Simulation summary

## ZrSnSe4 (space group P-3m1)
PBE results
remark: doubtful: the gap is so narrow that the bands may be crossed or inverted
theoretical band gap: 0.13 eV

## rhombohedral AgBiO<sub>2</sub> (space group R-3m), on the lattice of NaBiO2
r2SCAN results
remark: doubtful: the gap is so narrow that the bands may be crossed or inverted
theoretical band gap: 0.14 eV

## monoclinic InBAlN<sub>3</sub> (space group P2<sub>1</sub>)
HSE06@PBE results
theoretical band gap: 3.58 eV

## fluorite-type cobalt disilicide, -2% biaxial strain in the (001) plane
vdW-DF results
theoretical band gap: 0.00 eV

## tetragonal Sr<sub>2</sub>ZrTiO<sub>6</sub> (space group P4mm)
PBE results
theoretical band gap: 2.53 eV

## orthorhombic ScPb<sub>2</sub>TaO<sub>6</sub> (space group Amm2), -1% uniaxial strain along [001]
PBEsol0 results
theoretical band gap: 4.45 eV

## monoclinic Be<sub>3</sub>CdO<sub>4</sub> (space group Pm), +3% biaxial strain in the (001) plane
HSE06@PBE results
remark: doubtful: the step to a band edge, which was taken from another method's bands, may not hold here
theoretical band gap: 3.47 eV

## trigonal Ga<sub>2</sub>AlN<sub>3</sub> (space group P3m1), +4.5% biaxial strain in the (0001) plane, other dimensions held
GLLB-SC results
theoretical band gap: 2.89 eV
experiment: Ga2AlN3 (alloy, P63mc): band gap = 4.09 eV (film, photoluminescence peak)

## hexagonal PtSb (space group P6<sub>3</sub>/mmc), at 7.5 GPa
TPSS results
theoretical band gap: 0.00 eV
experiment: PtSb (B8_1, P63/mmc) at ambient pressure: band gap = 0 eV (a metal, no gap)

## orthorhombic InGaP<sub>2</sub> (space group Pmn2<sub>1</sub>)
PBEsol results
theoretical band gap: 0.94 eV
experiment: InGaP2 (phase not stated): band gap = 1.8 eV

## orthorhombic germanium selenide
GW (G0W0@PBEsol) results
theoretical band gap: 1.11 eV
experiment: band gap = 1.1 eV (orthorhombic, indirect)

## wurtzite InAs (space group P63mc)
r2SCAN results
remark: doubtful: the gap is so narrow that the bands may be crossed or inverted
theoretical band gap: 0.13 eV
experiment: InAs (wurtzite, P63mc): band gap = 0.48 eV (nanostructure, 10 K, polarized photocurrent spectroscopy)